Simulation summary

At the hybrid DFT (HSE06) level, SnTiZn₂O₆ (R3) shows a calculated energy band gap of 4.38 eV. According to DFT (r2SCAN), AlInSe₃ (R3c) has a calculated energy band gap of 0.74 eV. According to hybrid DFT (HSE06), Ti2AlAg (P4/mmm) has a calculated energy band gap of 0.00 eV. At the hybrid DFT (HSE06) level, AlGa₅Sb₆ (R3) shows a calculated energy band gap of 0.76 eV. According to vdW-DF2, Sc₂Ca₃O₆ (I4/mmm) has a calculated energy band gap of 2.88 eV. According to hybrid DFT (HSE06), LaRh3Ga2 (P6/mmm) has a calculated energy band gap of 0.00 eV. At the DFT (r2SCAN) level, Hg₃CdBeS₅ (R3m) shows a calculated energy band gap of 0.51 eV. At the DD-r2SCANH level, Zn₄Be₂Se₄STe (P1) shows a calculated energy band gap of 3.20 eV. At the evGW@r2SCAN level, CdPbS₂ (R-3m) shows a calculated energy band gap of 1.59 eV. According to hybrid DFT (HSE06), InSc₇O₁₂ (Pm) has a calculated energy band gap of 4.29 eV. According to HSEsol+SOC, GaHg₃La₄ (R-3m) has a calculated energy band gap of 0.00 eV. At the DD-r2SCANH level, AlGa₂BAs₄ (I-42m) shows a calculated energy band gap of 1.76 eV. According to LC-ωPBE, MgCd₃S₃Te (R3m) has a calculated energy band gap of 6.75 eV. At the DFT (PBEsol) level, BaSr3Mg2As4 (Cm) (+1.5% uniaxial strain along [001], other dimensions held) shows a calculated energy band gap of 0.97 eV. At the revPBE0 level, CuBS2 (I-42d) shows a calculated energy band gap of 3.50 eV. Experimentally, it has a band gap of 3.61 eV (powder, UV-Vis diffuse reflectance). At the vdW-DF-cx level, CdCaSrAsSb (Cmc2₁) shows a calculated energy band gap of 0.63 eV. At the r2SCAN0 level, GaInSSe (R3m) shows a calculated energy band gap of 2.35 eV. At the GW (G0W0 from HSE06) level, Rb₄Br₃I (Cmmm) shows a calculated energy band gap of 6.46 eV. According to hybrid DFT (HSE06), Ga₂Ru (Fddd) (at 6 GPa) has a calculated energy band gap of 0.63 eV. As measured, Ga2Ru (Fddd) at ambient pressure has an optical gap of 0.85 eV (298 K). At the DFT (LDA) level, NiCoIr₂ (C2/m) (+1.5% uniaxial strain along [100]) shows a calculated energy band gap of 0.00 eV. According to DFT (r2SCAN), YSeCl (F-43m) (on the lattice of LaSeCl) has a calculated energy band gap of 2.89 eV. According to DFT (PBEsol), SnSi₄C₅ (Imm2) has a calculated energy band gap of 0.80 eV. At the hybrid DFT (HSE06) level, TiMg₆O₈ (Fm-3m) shows a calculated energy band gap of 5.46 eV. According to DFT (PBEsol), Ba2SrTl2AsP3 (Cm) has a calculated energy band gap of 0.00 eV.